LaBiTe (Pnma, #62) | DFT (PBEsol) (remark: doubtful: the gap is so narrow that the bands may be crossed or inverted) | calculated minimum direct band gap 0.296 eV
GaAl3N2P2 (P3m1, #156), (11-20) slab, film 7.0 angstroms in thickness | HISS | calculated minimum direct band gap 2.789 eV
AuBiTe (P2_13, #198), (001) slab, film 6.9 angstroms in thickness | HSE06 hybrid DFT | calculated minimum direct band gap 0.902 eV
ordered Mg0.5Hg0.5O (C2/c, #15), (001) slab, film 5.3 angstroms in thickness | DFT (PBEsol) | calculated minimum direct band gap 2.626 eV
ZrBrCl (R3m, #160), atomically thin sheet, 3-layer | HSE06+D3(BJ) | calculated minimum direct band gap 1.411 eV | directionally averaged hole effective mass (harmonic mean) 0.405 m_e
K2CaBr4 (C2/m, #12), (100) slab, film 6.1 angstroms in thickness | DFT-LDA | calculated minimum direct band gap 4.200 eV
KSnF3 (R-3), (10-11) surface, 21.4 Å film | HSE06 hybrid DFT | calculated minimum direct band gap 4.686 eV
Sb2Se3 (P2_1/m, #11) | HISS | calculated minimum direct band gap 0.803 eV; vs observed: Sb2Se3 (phase not stated): smallest direct gap 1.17 eV (polycrystal, stoichiometric)
rutile SnO2, (101) slab, film 8.0 angstroms in thickness | HSEsol | calculated minimum direct band gap 2.207 eV; vs observed: bulk SnO2 (rutile, P42/mnm): band gap 3.7 eV
K2PbSeTe (P2_1/m, #11), (010) slab, film 6.8 angstroms in thickness | DFT (PBEsol) | calculated minimum direct band gap 1.924 eV
ScVO4 (P2/c, #13) | HSE06 hybrid DFT | calculated minimum direct band gap 3.652 eV; vs observed: ScVO4 (I41/amd): optical gap 3.49 eV (77 K, lowest band of the luminescence excitation spectrum)
Lu2Si2O7 (P2_1/c, #14), (010) slab, film 5.3 angstroms in thickness | HISS | calculated minimum direct band gap 5.982 eV; vs observed: bulk Lu2Si2O7 (C2/m): optical gap 7.15 eV (10 K, exciton peak in synchrotron VUV luminescence excitation)
In2Al2BAs5 (R3m), (11-20) surface, 4.0 Å film | HSE06 hybrid DFT | calculated minimum direct band gap 2.193 eV
HgZn2Te3 (Cc, #9) | HSEsol | calculated minimum direct band gap 1.222 eV | directionally averaged hole effective mass (harmonic mean) 0.176 m_e
NaAg4Cl5 (I4/mmm, #139) | DFT (PBEsol) | calculated minimum direct band gap 2.365 eV
K2TlBr3 (Immm), (010) surface, 9.8 Å film | HSE06 hybrid DFT | calculated minimum direct band gap 4.701 eV